First-principles data

rhombohedral ordered GeS$_{0.5}$Te$_{0.5}$ (space group R3m), (0001) biaxial strain, ε = +0.75%
functional: rev-vdW-DF2
lattice parameter along the a axis: 4.042 Å
c-axis length: 20.33 Å
density: 5.280 g cm⁻³
mean NN distance: 2.719 Å
d$_{min}$(S–first shell): 2.616 Å
distance from S to its farthest first-shell neighbor: 2.616 Å

tetragonal BiMgTl (space group P4/nmm)
functional: r²SCAN
formation enthalpy: -0.21 eV/atom

AlAs
functional: GGA-PBEsol
volume: 22.8 Å³/atom
observed: volume = 22.67 Å³/atom (diffraction)

wurtzite CdS (space group P6$_{3}$mc), (0001) biaxial strain, ε = +1.5%
functional: GGA-PBE
strain energy: 2.289 meV atom⁻¹
mean in-plane stress σ$_{∥}$ (positive = tensile): 1.290 GPa

gamma′-Co$_{3}$Ta, uniaxially strained by -1% along [001]
functional: revPBE
density of states within about 0.2 eV of the Fermi energy: 0.910 states/eV per atom
average v$_{F}$: 2.631 10⁵ m/s

Pd, P = 10 GPa
functional: GGA-PBEsol
lattice parameter along the a axis: 3.819 Å
density: 12.69 g cm⁻³
mean NN distance: 2.701 Å
d$_{min}$(Pd–first shell): 2.701 Å
distance from Pd to its farthest first-shell neighbor: 2.701 Å
ΔV/V: -4.257 %
observed: Pd (Fm-3m) at ambient pressure: density = 12 g/cm³ (near STP); Pd (fcc, Fm-3m) at ambient pressure: a = 3.89 Å

B2 CdLa, P = 2 GPa
functional: DFT-LDA
compression modulus: 64 GPa

OsS2 (space group P42/mnm)
functional: GGA-PBE
remark: doubtful: it includes the strain energy of another functional's geometry
formation enthalpy: -0.19 eV/atom
observed: OsS2 (Pa-3): formation enthalpy = -34.9 kcal/mol (298 K)